Calculated properties

Ni3Sn-type Ni3In, under an applied pressure of 12 GPa by HSE12s → theoretical band-gap energy 0.00 eV [experiment: Ni3In (P63/mmc) at ambient pressure: band gap 0 eV (a metal, no gap)]
tetragonal Pb2Li2STeF2 (space group P4mm, No. 99) by TASK → lowest photon energy hν with α ≥ 10 μm⁻¹ 3.887 eV, R at 589 nm 17.31 %, n(589 nm) 2.425, extinction coefficient at 589 nm 0.000, n(193 nm) 1.736, extinction coefficient at 193 nm 1.839
Al3Cu7 (space group Cm) by PET-OMat-S (machine-learned potential) → volume 12.8 Å³/atom
monoclinic Y3Ru2Zn4 (space group C2/m, No. 12), (001) plane strained biaxially by +3%, remaining dimensions unchanged by r²SCAN+D3(BJ)+SOC → D(E) averaged from about 0.2 eV below to about 0.2 eV above E_F 0.620 states/eV per atom